Simulation summary

| formula | symmetry | system | method | remark | result | expt. |
|---|---|---|---|---|---|---|
| Be$_{2}$TaVC$_{2}$ | P$\bar{6}$m2, hexagonal | - | MACE-MPA-0 (machine-learned potential) | - | arithmetic mean of the Voigt and Reuss shear moduli 215.4 GPa; modulus of elasticity (Hill average) 521.6 GPa; C$_{11}$ 660.6 GPa; C$_{12}$ 223.5 GPa; C$_{13}$ 153.0 GPa; C$_{33}$ 415.1 GPa | - |
| TaCu | R$\bar{3}$m, rhombohedral | - | GGA-PBEsol | - | atomic volume 15.1 Å^3/atom | - |
| C14 ZrMn$_{2}$ | - | - | GGA-PBEsol | - | ρ 8.073 g/cm^3; average nearest-neighbor distance ⟨d$_{NN}$⟩ 2.556 angstrom; a 4.858 angstrom; c-axis length 8.096 angstrom; mean distance between the zirconium site and the 16 closest atoms 2.897 angstrom | a = 5.039, c = 8.279 Å (MgZn2 type (C14)) |
| high quartz (silica) | - | - | GGA-PBEsol | - | heat of formation -2.71 eV/atom | SiO2 (alpha, P3121): formation enthalpy = -3.1471 eV/atom (298 K) |
| GaAl$_{2}$ | P$\bar{3}$m1, trigonal | ε$_{biax}$ = -1.2% in the (0001) plane | PET-OMat-S (machine-learned potential) | - | lowest ω$_{opt}$(Γ) (< 0 if imaginary) 60.01 cm-1 | - |
| ScY$_{2}$AlO$_{6}$ | R3, rhombohedral | in the ScIn$_{2}$AlO$_{6}$ lattice | GGA-PBE | - | calculated energy band gap 4.67 eV | - |
| Mg$_{2}$Zn$_{2}$STe$_{3}$ | Pm, monoclinic | ε$_{biax}$ = +1.6% in the (001) plane | PET-OMAD-S (machine-learned potential) | - | strain energy E$_{s}$ 3.448 meV/atom; average in-plane stress (tensile positive) 1.194 GPa | - |
| Ga$_{2}$AlB$_{3}$N$_{6}$ | P3m1, trigonal | - | r2SCAN+D3(BJ) | - | atomic volume 9.9 Å^3/atom | - |
| cadmium metastannate (CdSnO$_{3}$) | Pca2$_{1}$, orthorhombic | - | MACE-MPA-0 (machine-learned potential) | without LO-TO splitting | top zone-centre optical mode 624 cm-1 | - |
| Ti$_{2}$InC | P6$_{3}$/mmc, hexagonal | ε$_{biax}$ = -1.5% in the (11$\bar{2}$0) plane | PET-OMAD-S (machine-learned potential) | - | strain energy E$_{s}$ 6.039 meV/atom; average in-plane stress (tensile positive) -4.461 GPa | - |
| gallium arsenide (GaAs) | R$\bar{3}$m, rhombohedral | - | HSE | doubtful: the step to a band edge, which was taken from another method's bands, may not hold here | calculated minimum direct energy gap 0.902 eV | GaAs (zincblende, F-43m): band gap = 1.42 eV (300 K, spectroscopic ellipsometry) |
| Ru$_{3}$Co | Imm2, orthorhombic | - | WC | - | atomic volume 12.7 Å^3/atom | - |
| MoAl$_{2}$ | I4$_{1}$/amd, tetragonal | at p = 2 GPa | GGA-PBE | doubtful: the average over energy may be far from the value at the Fermi level itself, and can even change the other way | density of electronic states g(E) within roughly 0.4 eV on either side of the Fermi level 0.775 states/eV per atom | - |
| KCuI$_{3}$ | P6$_{3}$/mmc, hexagonal | - | GGA-PBEsol | - | ρ 4.812 g/cm^3; average nearest-neighbor distance ⟨d$_{NN}$⟩ 2.966 angstrom; a 7.564 angstrom; c-axis length 6.733 angstrom; mean distance between the potassium site and the 12 closest atoms 3.896 angstrom | - |
| Pb$_{2}$ZrSnO$_{6}$ | R3m, rhombohedral | - | SevenNet-l3i5 (machine-learned potential) | - | incompressibility 114 GPa | - |
| Hf3NbO8 | Cmmm | - | WC | doubtful | density of electronic states g(E) within roughly 0.4 eV on either side of the Fermi level 0.336 states/eV per atom | - |
| matlockite PbFCl | - | uniaxially strained by -4.5% along [001], zero transverse strain | GGA-PBEsol | - | lowest ω$_{opt}$(Γ) (< 0 if imaginary) 53.09 cm-1; direction-averaged optical dielectric constant 4.920; zero-frequency electronic refractive index (directional average) 2.218; double refraction (n$_{e}$ − n$_{o}$) -0.109 | unstrained PbFCl (P4/nmm): refractive index = 2.15 (single crystal, at 420 nm) |
| molybdenum diboride (MoB$_{2}$) | P6$_{3}$/mmc, hexagonal | - | GGA-PBE | - | atomic volume 9.6 Å^3/atom | MoB2 (P6/mmm): volume = 8.36 Å³/atom (diffraction) |
| PbCd$_{2}$S$_{3}$ | Cc, monoclinic | - | GGA-PBEsol | - | calculated energy band gap 1.83 eV | - |
| Ge$_{5}$Si | Imm2, orthorhombic | (001) biaxial strain, ε$_{∥}$ = +1%, ε$_{⊥}$ = 0 | GFN1-xTB (tight binding) | without LO-TO splitting | top zone-centre optical mode 298 cm-1 | - |
| Na$_{2}$BaSnO$_{4}$ | P$\bar{6}$m2, hexagonal | - | GGA-PBE | - | density of electronic states g(E) within roughly 0.2 eV on either side of the Fermi level 0.100 states/eV per atom | - |
| cubic HfO2 | Fm-3m | - | r²SCAN | - | harmonic mean of the directional hole effective masses 0.690 m_0 | - |
| Sr$_{2}$HfZrO$_{6}$ | P4/mmm, tetragonal | at p = 4 GPa | PBE0@PBE | - | calculated energy band gap 6.12 eV | - |
| Nb$_{3}$Mo$_{3}$PtAl | Pmm2, orthorhombic | ε$_{biax}$ = -1.5% in the (100) plane | GGA-PBEsol | - | a 5.058 angstrom; b-axis lattice constant 4.969 angstrom; c-axis length 4.968 angstrom; ρ 10.49 g/cm^3; average nearest-neighbor distance ⟨d$_{NN}$⟩ 2.551 angstrom; minimum first-shell distance around Nb 2.457 angstrom | - |
| TiPt$_{3}$Si$_{3}$Ge | Pm, monoclinic | - | GGA-PBEsol | - | minimum first-shell distance around Ti 2.517 angstrom; maximum first-shell bond length around titanium 2.960 angstrom | - |
| Zn2Cd2SeTe3 | R3m | -3.6% biaxial strain in the (0001) plane | GGA-PBE | - | strain energy E$_{s}$ 21.83 meV/atom; average in-plane stress (tensile positive) -3.090 GPa | - |
| Ba$_{5}$V$_{3}$Ni$_{2}$O$_{15}$ | P$\bar{3}$m1, trigonal | - | r²SCAN | - | largest local spin magnetic moment μ$_{spin}$ 1.510 Bohr magnetons | - |
| In$_{3}$AlAs$_{2}$Bi$_{2}$ | Cm, monoclinic | - | GGA-PBE | - | ρ 5.991 g/cm^3; average nearest-neighbor distance ⟨d$_{NN}$⟩ 2.662 angstrom; a 14.86 angstrom; b-axis lattice constant 4.530 angstrom; c-axis length 7.849 angstrom; β (conventional cell) 99.77 degrees | - |
| Ba2ZrSnO6 | I4/m | - | GGA-PBEsol | - | a 5.869 angstrom; c-axis length 8.302 angstrom; ρ 6.742 g/cm^3; average nearest-neighbor distance ⟨d$_{NN}$⟩ 2.240 angstrom | - |
| FeMn$_{2}$SnO$_{6}$ | R3, rhombohedral | - | AM05 | not the ground state | total magnetic moment per atom 1.20 μB/atom | - |
| HgZn$_{3}$Se$_{2}$Te$_{2}$ | Pmm2, orthorhombic | - | Stillinger-Weber (force field) | - | incompressibility 64 GPa | - |
| 6H-SiC | P63mc | - | GFN1-xTB (tight binding) | - | lowest ω$_{opt}$(Γ) (< 0 if imaginary) 123.2 cm-1 | - |